First-principles data

compound  space group  functional  compression modulus [GPa]  measured
hexagonal Zr3Rh2IrAl3  P-62m  r2SCAN  164  -
tetragonal Y3InO  I4/mmm  r2SCAN  73  -
tetragonal HfNiCuSi2  I-4m2  r2SCAN  177  -
tetragonal La-1111  P4/nmm  r2SCAN  82  bulk modulus 100 GPa (powder)
tetragonal Ni4IrPd3  I4/mmm  r2SCAN  206  -
Sc3MgZr2  P4/mmm  r2SCAN  61  -
orthorhombic ScCoB2  Pnma  r2SCAN  202  -
monoclinic La4Al2O9  P21/c  r2SCAN  118  -
monoclinic Ca2YTaO6  P21/c  r2SCAN  153  -
orthorhombic Si(NH3)2F4·2NH3  Cmce  r2SCAN+rVV10  21  -
orthorhombic MgIr2Sn2  Pmmn  r2SCAN  140  -
trigonal CaMgCu2Ga2  P-3m1  r2SCAN  68  -
LiNbO3-type nickel(II) titanate  -  r2SCAN+U  198  -
tetragonal Zr4RhIr  I422  r2SCAN  131  -
B-type thulium(III) oxide  -  r2SCAN  172  bulk modulus 169 GPa (powder, pressure-volume equation of state)
CsMgPO4  P21/c  r2SCAN  41  -